DFT results

compound & symmetry & system & theory & remark & volume [Å³ per atom] & experiment \\
\hline
alpha-rubidium azide & - & - & r2SCAN+D3(BJ)-ATM & - & 18 & - \\
La6Sb3Se2S & C2/m & - & optB88-vdW & - & 32 & - \\
monoclinic Ni3CuPt2 & C2/m, monoclinic & - & DFT-r2SCAN & - & 13 & - \\
ZrVI6 & P-31m & - & rVV10 & not the ground state & 37 & - \\
triclinic LiTe & P-1, triclinic & - & DFT-r2SCAN & - & 28 & - \\
BaPb2V6O18 & C2 & - & DFT-PBEsol & - & 15 & - \\
MgIn2SnAs4 & I-42m & at 0.5 GPa & SCAN+rVV10 & - & 27 & - \\
tetragonal CuAuSn & P42/mmc, tetragonal & - & mBEEF & - & 19 & - \\
tetragonal ordered Ba2Sb0.5P0.5 & P4/mmm, tetragonal & - & GAM & - & 44 & - \\
tetragonal Fr4Na4Te3Se & I4mm, tetragonal & +3% axial strain in the [110] direction & HISS & - & 40 & - \\
monoclinic ordered Hg0.5Zn0.5Te & Cm, monoclinic & - & Stillinger-Weber (force field) & - & 31 & - \\
LuIn2Te2S2 & Cm & - & PET-OMAD-S (machine-learned potential) & - & 27 & - \\
Ba2GaNbO6 & Fm-3m & -3% biaxial strain in the (111) plane & CHGNet 0.3.0 (machine-learned potential) & - & 13 & - \\
Y2HfIn3 & P4/mmm & - & r2SCAN+SOC & - & 24 & - \\
β-AuSe & C2/m & +1% uniaxial strain along [001] & r2SCAN+D3(BJ)-ATM+SOC & - & 24 & unstrained AuSe (C2/m): volume = 23.02 Å³/atom (diffraction) \\
hexagonal La2GaAl2Ge & P-6m2, hexagonal & (0001) in-plane biaxial strain of +0.5% & mBEEF & - & 24 & - \\
SrPtGe3 & Fmm2 & - & DFT-r2SCAN & - & 21 & - \\
Ti3MoCu2 & P4/mmm & - & DFT-PBEsol & - & 14 & - \\
orthorhombic AuAg4 & Immm, orthorhombic & - & AM05 & - & 17 & - \\
hexagonal ordered Mo0.5W0.5Se2 & P-6m2, hexagonal & - & rVV10 & - & 21 & - \\
monoclinic MgAs3P & Pc, monoclinic & - & BEEF-vdW & - & 23 & - \\
tetragonal LaPtSi & I41md, tetragonal & - & DFT-r2SCAN & - & 22 & - \\
trigonal Mg3Cd3Se2Te4 & P3m1, trigonal & - & PET-MAD-S 1.6 (machine-learned potential) & - & 32 & - \\
hexagonal KNbS2 & P-6m2, hexagonal & - & HSE03 & - & 20 & KNbS2 (P63/mmc): volume = 19.65 Å³/atom (diffraction) \\